Simulation summary

| Formula | Space group | Case | lab value | Method | Remark | net magnetization [Bohr magnetons per atom] |
|---|---|---|---|---|---|---|
| Heusler VCo$_{2}$Al | - | - | saturation moment per atom 0.412 μB (L2_1/B2, partial B2 disorder) | PBEsol | - | 0.50 |
| V$_{2}$AlZn$_{5}$ | C222, no. 21 | - | - | v2-sregTM | - | 0.62 |
| CoPd3 | P4/mmm | -2% biaxial strain in the (001) plane | unstrained CoPd3 (alloy, Fm-3m): saturation moment per atom 0.85 μB (magnetic induction) | PBEsol+SOC | - | 0.68 |
| Re$_{4}$S$_{5}$Se$_{3}$ | P3m1, no. 156 | at the lattice parameters of W$_{4}$S$_{5}$Se$_{3}$ | - | rVV10 | - | 0.08 |
| Co$_{2}$FeAl | Fm$\bar{3}$m, no. 225 | (001) plane strained biaxially by -3%, remaining dimensions unchanged | unstrained Co2FeAl (L2_1, Fm-3m): saturation moment per atom 1.23 μB | HSE06 | - | 1.25 |
| Fe$_{2}$NiGa inverse Heusler alloy | - | - | saturation moment per atom 1.222 μB (inverse Heusler, Hg2CuTi type, SQUID magnetometry) | PBEsol | - | 1.19 |
| NaTlFe$_{2}$O$_{4}$ | C2, no. 5 | - | - | PBE0 | - | 0.00 |
| delafossite CuFeO$_{2}$ | - | - | saturation moment per atom 1.25 μB (delafossite, rhombohedral, powder, in a saturating field, 8 K, pulsed-field magnetization) | AM05 | doubtful: it relaxed to a cell whose proportions differ from the given one's by over 8% | 0.25 |
| CrRu$_{2}$Sn | R$\bar{3}$m, no. 166 | - | - | WC | - | 0.00 |
| CuCl$_{3}$ | C2/m, no. 12 | - | - | HSE06+D3(BJ) | - | 0.00 |
| Ti3Cd2 | R-3m | on the lattice of Ti3Al2 | - | r2SCAN | - | 0.47 |
| TiCoIrAl | Pmmm | - | - | PBEsol | - | 0.22 |
| Fe$_{3}$Co$_{4}$Ge | P4/mmm, no. 123 | at a pressure of 8 GPa | - | HSE06 | - | 2.00 |
| Pt$_{7}$Ni$_{2}$ | P$\bar{3}$1m, no. 162 | +2.4% equibiaxial strain in (11$\bar{2}$0) | - | PBEsol | - | 0.36 |
| Ir$_{2}$Cu$_{2}$Ni | R$\bar{3}$m, no. 166 | - | - | r2SCAN+rVV10 | - | 0.12 |
| VAu$_{5}$ | P2/m, no. 10 | +0.75% equibiaxial strain in (001) | - | PBEsol | - | 0.00 |
| Sr$_{2}$MnO$_{3}$ | Immm, no. 71 | +1% uniaxial deformation along [010] | - | MS1 | - | 0.55 |
| PdNi$_{2}$Al | P4/mmm, no. 123 | uniaxial strain ∥ [001]: -1.5%, transverse dimensions constant | - | HSE06 | - | 0.32 |
| wolframite-type NiMoO4 | P2/c | -3% biaxial strain in the (001) plane | - | HSE06 | not the ground state | 0.33 |
| Ru$_{2}$Co$_{2}$PtNi | P4/mmm, no. 123 | - | - | HLE17 | doubtful | 0.36 |
| CsAuMnTe$_{2}$ | Cmme, no. 67 | - | - | LDA | not the ground state | 1.00 |
| CoPt5Fe2 | I4/mmm | - | - | BEEF-vdW | - | 1.27 |
| CeCuSi | P6$_{3}$/mmc, no. 194 | - | net moment 0.4 μB/atom (roughly, extrapolated to zero field, at 4.2 K, by high-field magnetisation, on a powder) | HSE06 | - | 0.34 |
| CrP | I4$_{1}$md, no. 109 | at the lattice parameters of VP | - | TASK | - | 0.88 |